First-principles data

Task: estimate the PBEsol result for the N2 Ta1 V1(11-20) surface (space group P-6m2) (t<sub>film</sub> = 4.3 Å).
Answer: net magnetic moment μ 0.26 μB per atom

Task: estimate the PBE result for a film, in (110) orientation, of Cu1 Zn1 (with a thickness of about 8 Å).
Answer: computed bandgap 0.00 eV

Task: estimate the PBEsol result for kyanite (Al<sub>2</sub>SiO<sub>5</sub>) (space group P-1).
Answer: E<sub>form</sub> -3.05 eV/atom
When it is measured, the formation enthalpy is -2593.8 kJ/mol (kyanite, 298.15 K).

Task: estimate the PBEsol result for the (010) surface of Sc2InY2N5 (space group Immm) (9.3 Å film).
Answer: mean NN distance 2.239 Å, film thickness (nucleus to nucleus) 7.174 Å and shortest nearest-neighbor distance 2.173 Å

Q: What does LDA give for a sheet of SnGeSe4 (space group P2/m) (1 layer)?
A: The ionization potential is 5.82 eV.

Q: What does HSE06@PBE give for a substitutional Ga impurity at the Al site (next to 4 As) in Al3 As2 P1 (space group I-4m2) (sublattice concentration 1/15)?
A: The computed largest spacing between adjacent energy levels near the Fermi level is 2.096 eV and the computed energy of the lowest unoccupied state relative to the highest occupied state is 2.096 eV.

Q: What does HSE06 give for the (11-20) surface of MgZnO2 (space group P3m1) (9.8 Å film)?
A: The conduction band minimum below the vacuum level is 3.05 eV.

Q: What does SCAN give for a neutral Co-on-Si antisite (next to 4 Ni) in CoNi3Si8 (space group Pmmm) (24-atom cell)?
A: The density of states within about 0.4 eV of the Fermi energy is 0.365 states/eV per atom.

Q: What does PBEsol give for Pt1 Te1 (space group R-3m)?
A: The volume is 22.3 Å^3/atom.
Experimentally, it has a volume of 22.65 Å³/atom (diffraction).

Q: What does PBEsol give for a neutral vacant Ru site in Ru2 Th1 (space group I4<sub>1</sub>/amd) ((001) biaxial strain ε = +1%, 24-atom cell, Th-rich limit)?
A: The formation enthalpy is 1.28 eV.

Task: estimate the MACE-MPA-0 (machine-learned potential) result for Ga1 In4 Te5 (space group C2/m) (remark: without LO-TO splitting).
Answer: maximum zone-center phonon frequency (no LO-TO splitting) 101 cm⁻¹

Task: estimate the r2SCAN result for Au3 S2 Se4 Y3 (space group R3).
Answer: shear modulus (VRH average) 14.29 GPa, Young's modulus (Voigt–Reuss–Hill average) 39.10 GPa, highest zone-center phonon frequency of the computed cell 291.3 cm⁻¹, ΔE<sub>mix</sub> vs. P3m1 AuYS<sub>2</sub> and P3m1 AuYSe<sub>2</sub> -34.82 meV/atom, ν<sub>H</sub> 0.368 and longitudinal acoustic velocity (polycrystalline average) 3.239 km s⁻¹

Task: estimate the PBEsol result for the Ge1 Ni4 Si1(100) surface (space group Pmn2<sub>1</sub>) (t<sub>film</sub> = 7.5 Å).
Answer: γ<sub>surf</sub> 1.98 J/m2

Task: estimate the SevenNet-0 (machine-learned potential) result for a substitutional B impurity at the C site in C1 Hf2 Si1 (space group Imm2) (sublattice concentration 1/8).
Answer: ΔE<sub>sub</sub> -0.63 eV

Q: What does PBE+D3(BJ) give for a neutral vacant Zr site in Te2 Zr1 (space group P-3m1) (tellurium-rich, 27 atoms/cell)?
A: The formation enthalpy is 1.71 eV.

Task: estimate the revPBE result for the alpha-CsCl(110) surface (t<sub>film</sub> = 14.4 Å).
Answer: computed bandgap 4.43 eV
Experimentally, bulk CsCl (Pm-3m) has a band gap of 8.2 eV.

Q: What does r2SCAN give for the (100) surface of SrPd2Ge2 (space group I4/mmm) (6.6 Å film)?
A: The density of states within about 0.2 eV of the Fermi energy is 0.434 states/eV per atom.

Task: estimate the SevenNet-l3i5+D3(BJ) (machine-learned potential) result for the (010) surface of Ga3AlAs2P2 (space group Cm) (5.9 Å film).
Answer: γ<sub>surf</sub> 1.00 J/m2

Task: estimate the r2SCAN result for the orthorhombic V<sub>2</sub>O<sub>5</sub>(010) surface (space group Pmmn) (t<sub>film</sub> = 17.5 Å).
Answer: conduction band minimum below the vacuum level 5.65 eV
Measurements on V2O5 (Pmmn) find an electron affinity of 6.46 eV.

Task: estimate the LDA result for a nanosheet of Cl4 Mg1 Zn1 (space group C2/m) (1L).
Answer: ionization potential 8.14 eV

Q: What does PBEsol give for the C1 N1 Ta2(11-20) surface (space group P3m1) (t<sub>film</sub> = 6.5 Å)?
A: The γ<sub>surf</sub> is 1.79 J/m2.

Q: What does PBEsol give for a substitutional Pb impurity at the Al site (site 2 of 5) in Al5 N6 Y1 (space group P3m1) (sublattice concentration 1/15)?
A: The lattice parameter a is 3.246 Å, the lattice parameter c is 15.65 Å, the average nearest-neighbor distance at the 4-coordinate dopant site is 2.305 Å and the atomic volume change ΔΩ/Ω<sub>0</sub> is 3.285 %.

Q: What does LDA give for a neutral Mg-on-Sn antisite in MgSn2Br6 (space group P-31m) (27-atom cell)?
A: The average outward displacement of the defect's nearest neighbors is -0.246 Å and the max. displacement of host atoms is 0.247 Å.

Q: What does PBEsol give for the (100) surface of Si2CN4 (space group Aea2) (13.8 Å film)?
A: The mean NN distance is 1.490 Å, the film thickness (nucleus to nucleus) is 12.25 Å and the shortest nearest-neighbor distance is 1.199 Å.